2H-WS2, P = 2 GPa by PET-OMat-S+D3(BJ) (machine-learned potential) -> volume 17.0 Å³/atom; vs experiment: WS2 (P63/mmc) at ambient pressure: volume 17.68 Å³/atom (diffraction)
cubic Pt3Al by r²SCAN -> volume 14.7 Å³/atom